Computed values

monoclinic ordered In$_{0.2}$Ga$_{0.4}$Al$_{0.4}$P$_{0.6}$Sb$_{0.4}$ in No. 5 by hybrid DFT (HSE06) -> atomic volume 24.6 Å3/atom
monoclinic La$_2$Ir$_2$ZnPd in No. 12 by vdW-DF -> atomic volume 20.5 Å3/atom
monoclinic Y$_3$Ru$_4$Sb in No. 12 by DFT (r2SCAN) -> atomic volume 18.6 Å3/atom
B20 NiSi by DFT (r2SCAN) -> atomic volume 11.1 Å3/atom [expt.: NiSi (Pnma): volume 12.10 Å³/atom (diffraction)]
monoclinic ordered ZnSi$_{0.5}$Ge$_{0.5}$P$_2$ in No. 6 by DFT (r2SCAN) -> atomic volume 19.6 Å3/atom
hexagonal Sr$_6$Ca$_6$SnSi$_5$ in No. 174 by PET-MAD-S 1.6 (machine-learned potential) -> atomic volume 31.0 Å3/atom
rhombohedral InCrO$_3$ in No. 148 by DFT (PBEsol) -> atomic volume 11.1 Å3/atom
InAl4N5 in I4/m by PET-OMat-S (machine-learned potential) -> atomic volume 9.4 Å3/atom
tetragonal ZrSn$_3$O$_8$ in No. 121 by DFT (PBEsol) -> atomic volume 11.4 Å3/atom
LaCu2Au in Cmcm by DFT (r2SCAN) -> atomic volume 20.2 Å3/atom
orthorhombic IrCoRhAl$_4$ in No. 38 by DFT (PBEsol) -> atomic volume 14.0 Å3/atom
trigonal Hf$_3$NbAl$_2$C$_2$ in No. 156 by DFT (r2SCAN) -> atomic volume 16.0 Å3/atom
monoclinic GaAlTe$_3$ in No. 9 by hybrid DFT (HSE06) -> atomic volume 32.2 Å3/atom
orthorhombic Li$_2$MnBr$_2$Cl$_2$ in No. 25 by MACE-MPA-0 (machine-learned potential) -> atomic volume 22.7 Å3/atom
CuHg2BSe4 in C2 by PET-MAD-S 1.6+D3(BJ) (machine-learned potential) -> atomic volume 22.1 Å3/atom
tetragonal SrLa$_2$S$_2$F$_4$ in No. 139 by hybrid DFT (HSE06) -> atomic volume 18.1 Å3/atom